Calculated properties

1. Y3O (R-3c): OFR2 calculated energy gap 0.00 eV
2. Ba4SeTe3 (Cmmm), in the Pb4SeTe3 lattice: HISS calculated E_g^dir 1.857 eV
3. zincblende BP (F-43m): GGA-PBEsol calculated energy gap 1.11 eV [lab value: band gap = 2.0 eV (300 K)]
4. Mo3S3Se2Te (Cm): DFT-LDA calculated E_g^dir 1.236 eV
5. TiGeO4 (Cmmm): r2SCAN meta-GGA a 6.388 Å, b-axis length 6.425 Å, cell length c 2.902 Å, ρ_calc 5.144 g/cm³, average nearest-neighbor distance ⟨d_NN⟩ 1.909 Å, shortest O–neighbor distance in the first coordination shell 1.897 Å
6. Ti2VC2 (R-3m): r²SCAN+D3(BJ) formation enthalpy -0.78 eV/atom
7. Zr2VC3 (P-3m1): mBEEF density of states N(E) averaged over approximately E_F ± 0.2 eV 0.377 states/eV per atom
8. 8H-SiC (P63mc), uniaxial [1-100] strain of -3%: Tersoff (force field) total energy per atom referenced to zero strain 13.30 meV per atom, uniaxial stress (+ tensile, − compressive) -13.67 GPa
9. HfZrSn (I4mm): GGA-PBEsol formation enthalpy -0.43 eV/atom
10. PbGeSi4 (Imm2): r2SCAN meta-GGA G_H 51.03 GPa, Young's modulus E in the Hill approximation 124.6 GPa, Poisson's ratio (Voigt–Reuss–Hill average) 0.220, polycrystalline longitudinal elastic wave velocity v_l 5.528 km/s, transverse wave speed c_T in a polycrystalline solid 3.310 km/s
11. InAlSe3 (Cc): rMS-RPBEl formation enthalpy -0.66 eV/atom
12. chalcopyrite MgGeAs2: HSE06 hybrid DFT calculated energy gap 1.53 eV
13. MgSO4 (I-4), uniaxial [001] strain of +1%: PET-OMat-S (machine-learned potential) total energy per atom referenced to zero strain 0.100 meV per atom, uniaxial stress (+ tensile, − compressive) 0.182 GPa
14. SrZnC2O6 (R-3): BLYP formation enthalpy -1.90 eV/atom
15. Cd3Hg2SSe4 (R3m): GGA-PBEsol (remark: without LO-TO splitting) top zone-centre optical mode 269 cm⁻¹
16. SrMgZn2HF7 (Amm2): mBEEF calculated energy gap 4.46 eV
17. Li2HgSnSeTe3 (Cm), uniaxial [010] strain of +2.4%: evGW@r²SCAN calculated energy gap 1.47 eV
18. PdSe2 (P21/c), P = 3 GPa: PET-OMat-S (machine-learned potential) (remark: without LO-TO splitting) top zone-centre optical mode 216 cm⁻¹ [lab value: PdSe2 (orthorhombic puckered pentagonal layered, Pbca) at ambient pressure: highest zone-centre phonon = 271.5 cm⁻¹ (300 K, Raman)]
19. CeSH (P63/mmc): PET-OMat-S (machine-learned potential) lowest ω_opt(Γ) (< 0 if imaginary) 93.31 cm⁻¹
20. Ga2AlB2P5 (Cm): r2SCAN meta-GGA ρ_calc 3.438 g/cm³, average nearest-neighbor distance ⟨d_NN⟩ 2.117 Å, a 18.94 Å, b-axis length 3.576 Å, cell length c 5.075 Å, conventional unit-cell parameter β 105.4 degrees
21. ZnIn2SnN4 (Pmm2): PET-OMat-S (machine-learned potential) G_H 57.25 GPa, Young's modulus E in the Hill approximation 148.0 GPa, maximum phonon frequency at Γ (simulation cell) 605.7 cm⁻¹, Poisson's ratio (Voigt–Reuss–Hill average) 0.292, polycrystalline longitudinal elastic wave velocity v_l 5.493 km/s, transverse wave speed c_T in a polycrystalline solid 2.975 km/s
22. YNbN2 (P63/mmc): HSE06 hybrid DFT calculated E_g^dir 0.738 eV
23. SnGe (F-43m), P = 0.5 GPa: r2SCAN meta-GGA mean atomic volume 28.5 A^3/atom
24. K2LiF3 (C2/c): DFT-LDA (remark: doubtful: it includes the strain energy of another functional's geometry) formation enthalpy -2.86 eV/atom
25. antiperovskite Co3InN: LDA (VWN) magnetic moment per atom 0.48 μB/atom
26. t-ZrO2: PET-OMAD-S (machine-learned potential) (remark: without LO-TO splitting) top zone-centre optical mode 632 cm⁻¹ [lab value: highest zone-centre phonon = 648 cm⁻¹ (tetragonal, powder, Raman spectroscopy)]
27. PtNi3Ge2 (P4mm): PBEsol+DMFT calculated energy gap 0.00 eV
28. rhombohedral GeTe, uniaxial [11-20] strain of +1%: PET-OMAD-S (machine-learned potential) orientation-averaged phonon thermal conductivity at room temperature 5.379 W/mK, basal-plane (⊥ c) lattice thermal conductivity at room temperature 5.508 W/mK, c-axis lattice thermal conductivity at room temperature 5.122 W/mK, κ_l,avg (300 K, no isotope scattering) 5.511 W/mK [lab value: GeTe (rhombohedral, R3m): thermal conductivity = 3.37 W/(m K) (polycrystal, 7.8e+20 carriers per cm³, 298 K, lattice part); unstrained GeTe (R3m): thermal conductivity = 8 W/(m K) (300 K), thermal conductivity = 1.75 W/(m K) (polycrystal, 295 K, less the electrons' part, laser flash)]
29. Ag2SbAlSe4 (I-4): GGA-PBEsol directionally averaged hole effective mass (harmonic mean) 0.534 m_e
30. Pt2IrCu3 (P4/mmm): HISS mean atomic volume 13.3 A^3/atom
31. As2Se3 (C2/m): rVV10 lowest ω_opt(Γ) (< 0 if imaginary) 45.37 cm⁻¹
32. HfW4Se10 (P-3m1): r²SCAN+rVV10 (remark: without LO-TO splitting) top zone-centre optical mode 267 cm⁻¹